Calculated properties

We ran HISS+SOC on CdSnO3(11-20) surface (R3c) (8.3 Å thick layer) and found that its calculated direct gap Eg,dir is 3.082 eV. As measured, bulk CdSnO3 (Pnma) has an optical gap of 3.0 eV (at an unstated temperature).

When a 2D sheet of Sn3ZnO4 (Amm2) (1-layer) is calculated with HSE06+D3, the calculated direct gap Eg,dir is 3.464 eV.

When ZrS2 (R-3m) is calculated with HISS, the calculated direct gap Eg,dir is 3.002 eV and the hole conductivity effective mass (directional harmonic mean) is 0.829 mₑ.

We ran PBEsol on the (010) facet of roterbärite (CuPdBiSe3) (4.0 Å thick layer) and found that its calculated direct gap Eg,dir is 0.329 eV.